Computed values

Ca2AuPd (#123)
functional: LAK
D(E) averaged from about 0.2 eV below to about 0.2 eV above EF: 0.411 states/eV per atom
mean magnitude of the group velocity on the Fermi surface: 7.118 10⁵ m/s

Zn6S3Se2Te (#160)
functional: r²SCAN
heat of formation: -0.8 eV per atom

Ba2SrCl6 (#189)
functional: r2SCAN+D3(BJ)
atomic volume: 27 Å3/atom

NbNi2 (#139)
functional: GGA-PBEsol
D(E) averaged from about 0.2 eV below to about 0.2 eV above EF: 0.599 states/eV per atom
mean magnitude of the group velocity on the Fermi surface: 3.339 10⁵ m/s
Voigt–Reuss–Hill shear modulus: 66.19 GPa
modulus of elasticity (Hill average): 180.5 GPa
elastic constant C11: 261.9 GPa
elastic constant C12: 229.5 GPa

Ba2IrO4 (#139), +0.5% biaxial strain parallel to (110)
functional: r²SCAN
calculated energy gap: 0.0 eV
experiment: Ba2IrO4 (I4/mmm): band gap 0.11 eV (film, 295 K, optical absorption edge)

CsSrTlCl6 (#149)
functional: r²SCAN
remark: without LO-TO splitting
ω_max(Γ): 240 cm⁻¹

Y3SnC (#221)
functional: HSE
calculated energy gap: 0.0 eV

BaLaAgS3 (#63), -3% axial strain in the [001] direction
functional: r²SCAN
remark: without LO-TO splitting
ω_max(Γ): 288 cm⁻¹

FePt2Ni (P4/mmm), -2.25% uniaxial strain along [001], other dimensions held
functional: HSE
calculated energy gap: 0.0 eV

Mg2ZnS2Te (#36)
functional: MS-B86bl
heat of formation: -1.0 eV per atom

tetragonal scheelite BiVO4, +1% biaxial strain parallel to (001)
functional: evGW@r2SCAN
calculated minimum direct band gap: 4.165 eV

CuScSiTe4 (#82)
functional: GGA-PBEsol
conduction-band effective mass: 1.04 m0